Calculated properties

Al4SbAs3 (Amm2, #38) by DFT (PBEsol) → m_e* 0.14 m₀
rutile hafnium oxide by GW (G0W0 from PBE) → theoretical energy gap 5.66 eV; vs measured: HfO2 (phase not stated): band gap = 5.8 eV (approximate)
Sc4O3Se3 (P2/m), on the lattice of Sc4O3S3 by DFT (PBE) → average nearest-neighbor distance 2.281 Å, mean first-shell distance ⟨R⟩ for the Se site 2.802 Å
Mn2PtPd (Pmmm, #47), +3.6% uniaxial strain along [100], other dimensions held by DFT (PBEsol) → average nearest-neighbor distance 2.697 Å, minimum first-shell distance around Pt 2.694 Å, longest center-to-vertex distance in the Pt coordination polyhedron 2.855 Å
Ag2Co2AlGaO6 (Pmm2, #25) by DFT (PBE) (remark: not the ground state) → atomic volume 11.7 Å^3/atom
gallium telluride (GaTe), sheet, +0.75% biaxial strain in its plane by rev-vdW-DF2 → conduction band minimum below the vacuum level 4.01 eV
VReS4, sheet, +1% biaxial strain in its plane by DFT (PBEsol) → theoretical smallest direct gap 1.334 eV
InAlP2 (P-4m2, #115) by DFT (PBE) → theoretical smallest direct gap 1.578 eV; vs measured: Al0.5In0.5P (alloy, F-43m): smallest direct gap = 2.69 eV (film, 5 K)
Ir2NiCu3 (P-3m1, #164) by MACE-MPA-0 (machine-learned potential) → atomic volume 12.9 Å^3/atom
Cd2SSe (P3m1, #156) by SevenNet-l3i5 (machine-learned potential) → atomic volume 28.1 Å^3/atom
W3MoGe3Si5 (P4mm, #99) by DFT (PBE) → average DOS within approximately ±0.4 eV of the Fermi level 0.166 states/eV per atom
Mo2GeC (P-4m2, #115) by DFT (PBEsol) → atomic volume 15.6 Å^3/atom
Pb2TiSnO6 (P4/mmm, #123) by SCAN → m_e* 0.80 m₀
CaMg2As2 (P-3m1, #164), +1.6% biaxial strain in the (0001) plane, other dimensions held by DFT (PBEsol) → average nearest-neighbor distance 2.756 Å, minimum first-shell distance around As 2.675 Å, longest center-to-vertex distance in the As coordination polyhedron 3.083 Å
wurtzite SiGe (P63mc, #186), +2% uniaxial strain along [1-100] by r2SCAN meta-GGA → atomic volume 21.6 Å^3/atom
VAlO3 (R32), +1% biaxial strain in the (0001) plane by MACE-MPA-0 (machine-learned potential) → atomic volume 9.7 Å^3/atom
NbOs2Al (Fm-3m, #225) by DFT (PBE) → lowest zone-center optical phonon frequency (negative if imaginary) 185.5 1/cm
ZrSSe (C2/m), +1.5% uniaxial strain along [010], other dimensions held by PBE+D3(BJ) (remark: without LO-TO splitting) → highest phonon wavenumber at q = 0 (without LO–TO splitting) 307 1/cm
B2 ruthenium monosilicide, +1.5% biaxial strain in the (110) plane by PW91 → atomic volume 12.9 Å^3/atom
MgSnO2 (P4mm, #99) by DFT-LDA → theoretical energy gap 1.56 eV
HfZr3O8 (P-4m2, #115) by r2SCAN+D3(BJ) → atomic volume 11.1 Å^3/atom
ScSb3Se3Te3 (Cm) by optB88-vdW → E_f -0.50 eV atom⁻¹
beta-GaSe (P63/mmc) by DFT-LDA (remark: without LO-TO splitting) → highest phonon wavenumber at q = 0 (without LO–TO splitting) 313 1/cm; vs measured: highest zone-centre phonon = 306.4 cm⁻¹ (hexagonal layered (beta), single crystal, Raman scattering)
spinel sodium tungstate, +2.4% biaxial strain in the (001) plane, other dimensions held by DFT (PBEsol) → theoretical smallest direct gap 4.773 eV